First-principles data

GGA-PBEsol gives Mn3Pt (space group P-4m2) a volume of 13 Å3/atom. As measured, Mn3Pt (Pm-3m) has a volume of 14.08 Å³/atom (diffraction).